DFT results

BaHfAs2O8 (space group P-3) | DFT (PBEsol) (remark: without LO-TO splitting) | highest optical phonon frequency at Γ: 952 cm^-1
LiCu3TiTe4 (space group P-43m, no. 215), +4.5% biaxial strain in the (111) plane | PET-MAD-S 1.6 (machine-learned potential) (remark: without LO-TO splitting) | highest optical phonon frequency at Γ: 287 cm^-1
Bi2SO6 (space group Ccce, no. 68) | DFT (PBEsol) (remark: without LO-TO splitting) | highest optical phonon frequency at Γ: 1096 cm^-1
Na2RbPS4 (space group I-42m, no. 121) | DFT (r2SCAN) (remark: without LO-TO splitting) | highest optical phonon frequency at Γ: 535 cm^-1
MgBi2O6 (space group P-31m) | DFT (r2SCAN) (remark: without LO-TO splitting) | highest optical phonon frequency at Γ: 572 cm^-1
BaAgZn2Ga (space group Imm2), at 2 GPa | DFT (r2SCAN) (remark: without LO-TO splitting) | highest optical phonon frequency at Γ: 182 cm^-1
Pb2Sn2MgTe5 (space group R3m, no. 160) | DFT (PBEsol) (remark: without LO-TO splitting) | highest optical phonon frequency at Γ: 198 cm^-1
Si4GeSn3 (space group Cmm2) | DFT (PBEsol) (remark: without LO-TO splitting) | highest optical phonon frequency at Γ: 423 cm^-1
Ta3W2Nb (space group P4/mmm) | DFT (PBEsol) (remark: without LO-TO splitting) | highest optical phonon frequency at Γ: 211 cm^-1
CaMgNb2B8 (space group Immm, no. 71) | DFT (r2SCAN) (remark: without LO-TO splitting) | highest optical phonon frequency at Γ: 875 cm^-1
HfPdCuSn (space group F-43m, no. 216) | HSE12s (remark: without LO-TO splitting) | highest optical phonon frequency at Γ: 149 cm^-1
Be2Zn3S5 (space group R3m, no. 160) | DFT (PBEsol) (remark: without LO-TO splitting) | highest optical phonon frequency at Γ: 605 cm^-1
Zn5NiO6 (space group C2/m), +1.5% shear strain between [100] and [010] | DFT (r2SCAN) (remark: without LO-TO splitting) | highest optical phonon frequency at Γ: 529 cm^-1
Zr3N2 (space group R-3m, no. 166), +2.4% uniaxial strain along [1-100] | DFT (r2SCAN) (remark: without LO-TO splitting) | highest optical phonon frequency at Γ: 473 cm^-1
Cs2TiBr6 (space group Fm-3m, no. 225), on the lattice of Cs2ZrBr6 | DFT (PBEsol) (remark: without LO-TO splitting) | highest optical phonon frequency at Γ: 248 cm^-1
AgCdAlTe3 (space group Cm, no. 8) | DFT (r2SCAN) (remark: without LO-TO splitting) | highest optical phonon frequency at Γ: 327 cm^-1
LaHfP2 (space group R-3m, no. 166) | hybrid DFT (HSE06) (remark: without LO-TO splitting) | highest optical phonon frequency at Γ: 340 cm^-1
ScZr2HgN (space group P4/mmm) | DFT (r2SCAN) (remark: without LO-TO splitting) | highest optical phonon frequency at Γ: 536 cm^-1
AuSbTe (space group C2/c, no. 15) | DFT (r2SCAN) (remark: without LO-TO splitting) | highest optical phonon frequency at Γ: 166 cm^-1; vs expt.: highest zone-centre phonon = 159 cm⁻¹ (micro-Raman)
Sr2PtSe (space group R-3m, no. 166) | DFT (r2SCAN) (remark: without LO-TO splitting) | highest optical phonon frequency at Γ: 165 cm^-1
Ga4C3 (space group R-3m, no. 166), +1.6% biaxial strain in the (0001) plane, other dimensions held | PET-OMat-S (machine-learned potential) (remark: without LO-TO splitting) | highest optical phonon frequency at Γ: 619 cm^-1
beta-TiCu3, -3% uniaxial strain along [010] | PET-OMAD-S (machine-learned potential) (remark: without LO-TO splitting) | highest optical phonon frequency at Γ: 267 cm^-1
TlGeI3 (space group R-3, no. 148) | PET-OMat-S (machine-learned potential) (remark: without LO-TO splitting) | highest optical phonon frequency at Γ: 147 cm^-1
rhombohedral KNbO3, -1.5% uniaxial strain along [1-100] | DFT (PBEsol) (remark: without LO-TO splitting) | highest optical phonon frequency at Γ: 580 cm^-1; vs expt.: unstrained KNbO3 (R3m): highest zone-centre phonon = 600 cm⁻¹ (A1(TO) frequency)